First-principles data

According to LDA, Zn on the Ga site (Zn_Ga) in InGa2As2Sb (Cm) (under -1% of biaxial strain in the (001) plane (on the ordered crystal's own axes), 1 in 10) (remark: doubtful: it includes the strain energy of another functional's geometry) has a ΔE_sub of 0.57 eV.
At the LDA level, BiSbTe3 (R3m) (remark: doubtful: the gap is so narrow that the bands may be crossed or inverted) shows a calculated E_g of 0.04 eV.
According to r²SCAN, a δ1-molybdenum mononitride(11-20) slab (10.0 Å film) has an electronic DOS in a window of about ±0.2 eV centered on the Fermi energy of 0.472 states/eV per atom.
At the PBEsol level, CrAs (Pnma) shows a V/N of 15.0 A^3/atom. In the lab, CrAs (Pnma) shows a volume of 15.57 Å³/atom (diffraction).
According to SevenNet-l3i5 (machine-learned potential), a VCr2O6(001) slab (P4_2/mnm) (4.3 Å film) has a surface energy of 1.76 J/m².
According to r²SCAN, a MgZn2O3(110) slab (Cmc2_1) (9.7 Å film) has a CBM depth below vacuum of 3.43 eV.
According to PBE, the (110) surface plane of vanadium monoboride (VB) (Fm-3m) (10.6 Å film) has an average nearest-neighbor distance ⟨d_NN⟩ of 2.107 Å, a vertical distance between the film's topmost and bottommost nuclei of 9.183 Å and a minimum atomic pair distance r_min of 2.034 Å.
According to PBEsol, a (10-10)-oriented film of potassium hexafluororhodate(IV) (K2RhF6) (about 10 Å thick, with Na for the outermost K) has an electron work function of 6.19 eV.
According to PET-OMAD-S (machine-learned potential), a MgAgAs-type TiPtGe(110) slab (10.5 Å film) has a surface energy of 2.01 J/m².
At the revPBE level, a (111) film of Ni3Fe (about 10 Å thick) shows a magnetic moment of 1.24 μ_B/atom.
According to AM05, a neutral Ge vacancy defect (v_Ge) (next to 1 Ge and 3 Si) in Ge2Si3 (P-1) (30-atom cell) has a calculated gap between the highest occupied and lowest unoccupied levels of 0.000 eV.
According to PBEsol, Sr2ZrTiO6 (I4/m) has a calculated largest energy gap near the Fermi level of 2.733 eV and a calculated gap between the highest occupied and lowest unoccupied levels of 2.733 eV.
According to r2SCAN+D3(BJ), a two-dimensional crystal of aluminium chloride (AlCl3) (C2/m) (4 layers) has a CBM depth below vacuum of 2.20 eV.
At the PBEsol level, the neutral Cl self-interstitial (Cl_i) in tetragonal CsAuCl3 perovskite (I4/mmm) (30-atom cell) shows a displacement d_max of the most displaced host atom of 2.379 Å.
At the PBE+D3 level, a neutral Si vacancy defect (v_Si) (site 5 of 5) in GeSi5C2 (Pmm2) (32-atom cell) shows an electronic DOS in a window of about ±0.4 eV centered on the Fermi energy of 0.173 states/eV per atom.
According to r²SCAN, Au on the Pt site (Au_Pt) in tetragonal platinum(II) oxide (1 in 16) (remark: doubtful) has a total magnetic moment per cell of 0.447 Bohr magnetons and a largest on-site spin moment of 0.183 Bohr magnetons.
According to LDA+U, MgPbTi2O6 (I4mm) (remark: doubtful: it relaxed to a cell whose proportions differ from the given one's by over 8%) has a direction-averaged hole mass m_h (harmonic mean) of 0.885 mₑ.
At the AM05 level, Au on the Co site (Au_Co) in Co2Ag (P-3m1) (25% Au) shows an electronic DOS in a window of about ±0.4 eV centered on the Fermi energy of 1.001 states/eV per atom, a DOS spin polarization near E_F of -69.58 %, a total magnetic moment per cell of 5.212 Bohr magnetons and a largest on-site spin moment of 1.791 Bohr magnetons.
At the PBEsol level, a wurtzite gallium arsenide(10-10) slab (14.1 Å film) shows a calculated smallest direct gap of 0.623 eV. In experiments on bulk GaAs (F-43m), the band gap is 1.42 eV (296 K, photoluminescence peak).
According to PBEsol, the (111) surface of Mo (Im-3m) (6.3 Å film) has a surface energy of 3.48 J/m². As measured, Mo (Im-3m) has a mean surface energy of 1.96 J/m² (solid at melting point).
According to PBE, the (010) surface of TiPtNiAl3 (Amm2) (3.9 Å film) has an electronic DOS in a window of about ±0.2 eV centered on the Fermi energy of 0.750 states/eV per atom.
According to PW91, CsKBr2 (R-3m) (remark: doubtful: it includes the strain energy of another functional's geometry) has a formation enthalpy of -1.88 eV/atom.
According to PBE+rVV10L, a two-dimensional crystal of epsilon-gallium telluride (2 layers) (remark: doubtful) has an ionization energy of 4.84 eV. In the lab, GaTe (C2/m) shows an ionisation energy of 4.95 eV.
At the rev-vdW-DF2 level, a two-dimensional crystal of Sn2SSe (Amm2) (4 layers) (remark: doubtful) shows a calculated smallest direct gap of 0.492 eV.